Within PBE, beta-brass (CuZn) is found to have a density of states N(E) averaged over approximately E$_{F}$ ± 0.2 eV of 0.252 states/eV per atom and a mean magnitude of the group velocity on the Fermi surface of 13.40 10⁵ m/s.

Within TPSS, monoclinic CNZr$_{2}$ (C2/m, #12) is found to have a density of states N(E) averaged over approximately E$_{F}$ ± 0.2 eV of 0.257 states/eV per atom.

tetragonal Co$_{2}$CuNb (P4/mmm, #123) was studied in WC, where its density of states N(E) averaged over approximately E$_{F}$ ± 0.2 eV equals 0.198 states/eV per atom and its mean magnitude of the group velocity on the Fermi surface equals 4.068 10⁵ m/s.

Within PBEsol, cubic CoLa$_{2}$O$_{6}$Ti (Fm-3m, #225) is found to have a density of states N(E) averaged over approximately E$_{F}$ ± 0.2 eV of 0.218 states/eV per atom, an electron spin polarization in an energy window around E$_{F}$ of 99.48 % and a largest on-site spin moment of 0.885 μ_B. In the lab, CoLa2O6Ti (P21/c) shows an ordered moment of 2.88 μB (for Co, 1.5 K, neutron powder diffraction).

HfAuGe (P-62m) (at 2 GPa) was studied in PBE, where its density of states N(E) averaged over approximately E$_{F}$ ± 0.2 eV equals 0.598 states/eV per atom.

Within PBE, monoclinic Mo$_{7}$Ti (P2/m, #10) (shear strain of +3.6% between the [100] and [010] directions) is found to have a density of states N(E) averaged over approximately E$_{F}$ ± 0.2 eV of 0.560 states/eV per atom, an E$_{strained}$ − E$_{unstrained}$ of 7.917 meV/atom and a tangential stress of 4.373 GPa.

A 2D slab of Bi$_{2}$CrS$_{2}$Te$_{2}$ (in-plane ε$_{xx}$ = ε$_{yy}$ = +3%) was studied in PBE, where its density of states N(E) averaged over approximately E$_{F}$ ± 0.2 eV equals 0.548 states/eV per atom, its electron spin polarization in an energy window around E$_{F}$ equals 99.60 %, its largest on-site spin moment equals 3.608 μ_B, its E$_{strained}$ − E$_{unstrained}$ equals 10.93 meV/atom and its mean normal membrane stress (tension positive) equals 2.779 N/m.

Within WC, orthorhombic Al$_{7}$Cu (Pmmm, #47) is found to have a density of states N(E) averaged over approximately E$_{F}$ ± 0.2 eV of 0.392 states/eV per atom.

Within LDA, hexagonal CN$_{2}$NbW$_{2}$ (P-6m2, #187) (-1.2% [0001] uniaxial strain) is found to have a density of states N(E) averaged over approximately E$_{F}$ ± 0.2 eV of 0.273 states/eV per atom, an E$_{strained}$ − E$_{unstrained}$ of 3.658 meV/atom and an applied uniaxial stress (σ > 0 for tension) of -9.663 GPa.

Within SCAN, Pb2SiGe3 (P3m1) (+2% biaxial strain in the (0001) plane) is found to have a density of states N(E) averaged over approximately E$_{F}$ ± 0.2 eV of 0.165 states/eV per atom.

Within PBEsol, rhombohedral C$_{3}$W$_{2}$Zr$_{2}$ (R3m, #160) (biaxially strained by +1% in the (0001) plane, cell otherwise fixed) is found to have a density of states N(E) averaged over approximately E$_{F}$ ± 0.2 eV of 0.456 states/eV per atom, an E$_{strained}$ − E$_{unstrained}$ of 4.648 meV/atom and an average in-plane stress (tensile positive) of 5.795 GPa.

CuSe (P4/nmm) (+2.4% biaxial strain in the (001) plane) was studied in PBE+D3, where its density of states N(E) averaged over approximately E$_{F}$ ± 0.2 eV equals 0.765 states/eV per atom, its E$_{strained}$ − E$_{unstrained}$ equals 5.510 meV/atom and its average in-plane stress (tensile positive) equals 1.715 GPa.